{"compound": "Bi2CdTe4", "space_group": "No. 166", "method": "HSE", "calculated band gap [eV]": 0.91}
{"compound": "cubic ZrO2", "measured": "density 5.89 g/cm³ (cubic, single crystal, synthetic gem cubic zirconia)", "method": "r²SCAN", "volumetric mass density [g/cm^3]": 6.22, "energy relative to the most stable decomposition products [meV per atom]": 57}
{"compound": "SnI2", "space_group": "C2/m", "method": "r2SCAN+rVV10", "electron density-of-states effective mass [mₑ]": 0.452, "effective electron mass m_n* in the direction of lowest mass [mₑ]": 0.26, "electron effective mass in the heaviest direction [mₑ]": 0.831, "vertical energy gap from the conduction band edge to the next band up [eV]": 0.52, "hole DOS mass [mₑ]": 1.077, "lowest hole effective mass in any crystal direction [mₑ]": 0.512}
{"compound": "ZrCuSiP", "space_group": "P4/nmm", "method": "GGA-PBEsol", "bulk resistivity at room temperature [μΩ cm]": 15.9}
{"compound": "HfZrO2Se2", "space_group": "No. 160", "method": "r²SCAN", "calculated Kane parameter E_p for the transition across the lowest direct bandgap [eV]": 0.06}
{"compound": "BaDyS2", "space_group": "No. 227", "system": "wavelength: 555, thickness: 200", "method": "GGA-PBEsol", "difference in reflectivity between polarization directions at a wavelength of 555 nm [points]": 0}
{"compound": "Pd4PtHgSe", "space_group": "No. 123", "method": "r²SCAN", "solar absorptance α_s (flat surface) [%]": 36, "Q_LSP (−ε′/ε″) at 633 nm": 0.42, "reflectivity at 633 nm [%]": 62, "visible light transmittance of a film 10 nm thick [%]": 25, "difference in reflectivity between polarization directions at a wavelength of 633 nm [points]": 1, "avg. imaginary dielectric constant from band-to-band transitions (800–2500 nm)": 56.7}
{"compound": "LiPt2Hg", "space_group": "P4/mmm", "method": "GGA-PBEsol", "total magnetic moment per atom [μ_B/atom]": 0.00}
{"compound": "La2HgO4", "space_group": "No. 164", "method": "r²SCAN", "volumetric mass density [g/cm^3]": 6.81, "energy relative to the most stable decomposition products [meV per atom]": -74}
{"compound": "La4Ac2O6Te3", "space_group": "No. 139", "method": "GGA-PBEsol", "average sound velocity v_m [km s⁻¹]": 2.41, "longitudinal sound velocity along the fastest direction [km s⁻¹]": 4.52, "lowest elastic wave velocity along any direction [km s⁻¹]": 1.78, "characteristic acoustic impedance of the polycrystalline material [MRayl]": 29.6, "Cahill–Watson–Pohl κ_L,min at T = 300 K [W m-1 K-1]": 0.56}
{"compound": "Pd6In2B", "space_group": "No. 225", "method": "r²SCAN", "solar absorptance α_s (flat surface) [%]": 36, "Q_LSP (−ε′/ε″) at 633 nm": 0.65, "reflectivity at 633 nm [%]": 68, "visible light transmittance of a film 10 nm thick [%]": 28}
{"compound": "NiTe", "space_group": "No. 129", "method": "r2SCAN+rVV10", "total magnetic moment per atom [μ_B/atom]": 0.00}
{"compound": "Ni3N", "space_group": "No. 167", "method": "phonons alone in PBEsol, at 300 K", "electron mean free path λ (300 K) [nm]": 6.0}
{"compound": "Cu3NbS4", "space_group": "I-42m", "system": "temperature: 300", "method": "PET-OMAD", "BTE-calculated κ_latt in the direction of easiest heat flow at 300 K (ML interatomic potential) [W m-1 K-1]": 2.27, "lattice thermal conductivity along the least conductive direction at 300 K (BTE, machine-learned potential) [W m-1 K-1]": 2.08, "anisotropy factor κ_lat(max)/κ_lat(min) at T = 300 K from the BTE with MLIP force constants": 1.09, "MLIP-BTE average κ_lat at 300 K with no isotope scattering [W m-1 K-1]": 2.16, "MLIP-predicted mean relative line width of the phonon modes at 300 K from the Peierls-Boltzmann equation [%]": 2.7, "phonon mean free path at 50% cumulative lattice thermal conductivity at 300 K (BTE, machine-learning potential) [nm]": 38.5}
{"compound": "KSiBO4", "space_group": "Pna21", "method": "r²SCAN", "volume [Å³ per atom]": 12.0}
{"compound": "Cs2PtS2", "space_group": "No. 71", "method": "r2SCAN+rVV10", "volumetric mass density [g/cm^3]": 6.14, "energy relative to the most stable decomposition products [meV per atom]": -88, "E_coh per atom [eV/atom]": 3.89}
{"compound": "K16O7(O2)", "space_group": "No. 71", "method": "HSE", "calculated band gap [eV]": 3.08}
{"compound": "LaThTaO6", "space_group": "No. 190", "method": "r²SCAN", "static dielectric constant": 20.4}
{"compound": "KCdSb", "space_group": "No. 129", "method": "HSE", "calculated band gap [eV]": 0.34}
{"compound": "AuCl", "space_group": "No. 67", "method": "r2SCAN+rVV10", "total magnetic moment per atom [μ_B/atom]": 0.00}
{"compound": "RbKCu2H4", "space_group": "No. 5", "system": "temperature: 600, bands: hse06, doping: 21", "method": "Boltzmann transport with scattering in proportion to the density of states (r2SCAN's bands fitted to HSE06's, with spin-orbit coupling)", "Seebeck coefficient at 600 K and an electron concentration of 10²¹ cm⁻³ with a scattering rate proportional to the density of states [uV/K]": -17, "S (p-type, 10²¹ cm⁻³, 600 K, 1/τ ∝ DOS) [uV/K]": 113}
{"compound": "NdSBr", "space_group": "No. 14", "method": "HSE", "remark": "4f levels left out", "calculated band gap [eV]": 3.53}
{"compound": "KAcPo2", "space_group": "No. 164", "method": "r2SCAN+rVV10", "heat of formation [eV/atom]": -1.46}
{"compound": "CaPb3Cl4F4", "space_group": "No. 99", "method": "r²SCAN", "heat of formation [eV/atom]": -2.40}
{"compound": "rhombohedral BiI3", "space_group": "R-3", "measured": "volume 42.23 Å³/atom (diffraction)", "method": "HSE06+D3", "volume [Å³ per atom]": 40.3}
{"compound": "TlSbS2", "space_group": "C2/c", "method": "HSE", "heat of formation [eV/atom]": -0.35}
{"compound": "PbBrCl3", "space_group": "No. 11", "method": "r2SCAN+rVV10", "total magnetic moment per atom [μ_B/atom]": 0.00}
{"compound": "La2C2Cl", "space_group": "No. 15", "method": "r2SCAN+rVV10", "volumetric mass density [g/cm^3]": 5.41, "energy relative to the most stable decomposition products [meV per atom]": -52, "E_coh per atom [eV/atom]": 6.22, "DOS at the Fermi level [per eV per atom]": 0.26}
{"compound": "NaZnP", "space_group": "No. 129", "system": "compare: structure", "method": "LDA", "calculated LDA band gap [eV]": 0.81}
{"compound": "LiCa4N2F3", "space_group": "No. 12", "method": "HSE", "calculated band gap [eV]": 3.28}
{"compound": "LiBaYO3", "space_group": "Cmcm", "method": "r2SCAN+rVV10", "total magnetic moment per atom [μ_B/atom]": 0.00}
{"compound": "2H-LiTaS2", "method": "r²SCAN", "volume [Å³ per atom]": 15.7}